Computed values

## Pb2ZrSnO6 [P4/mmm, tetragonal], at 4 GPa
DFT (PBEsol) results
conduction-band effective mass: 0.27 m_0

## HfTi3O8 [C222, orthorhombic], +2.4% uniaxial strain along [010], other dimensions held
DFT (PBE) results
conduction-band effective mass: 0.70 m_0

## GaIn3O6 [R3, rhombohedral]
DFT (PBE) results
conduction-band effective mass: 0.15 m_0

## CdInAlO4 [Imma, orthorhombic], +4.5% biaxial strain in the (001) plane, other dimensions held
DFT (LDA) results
conduction-band effective mass: 0.16 m_0

## indium gallium zinc oxide (InGaZnO4) [R3m, rhombohedral], -0.8% biaxial strain in the (0001) plane
DFT (PBE) results
conduction-band effective mass: 0.18 m_0
measured: unstrained InGaZnO4 (R-3m): electron mass 0.2 m_e (Seebeck coefficient against carrier density)

## Zr5SiN8 [I-4, tetragonal]
mBJ results
conduction-band effective mass: 1.31 m_0

## Ca2ZrTiO4S2 [I4mm, tetragonal]
DFT (LDA) results
remark: doubtful
conduction-band effective mass: 0.87 m_0

## SnSi6C7 [R3m, rhombohedral], -2.25% uniaxial strain along [0001]
PBEsol+D3 results
conduction-band effective mass: 0.39 m_0

## Zr3Ge3N8 [R-3m, rhombohedral]
vdW-DF-cx results
conduction-band effective mass: 0.52 m_0

## ZrTiO4 [P-4m2]
DFT (PBE) results
remark: doubtful
conduction-band effective mass: 1.04 m_0

## MgZnAl4O8 [F-43m, cubic]
DFT (r2SCAN) results
conduction-band effective mass: 0.38 m_0

## monoclinic ZrO2 [P21/c], +2% uniaxial strain along [001]
DFT (PBEsol) results
conduction-band effective mass: 1.74 m_0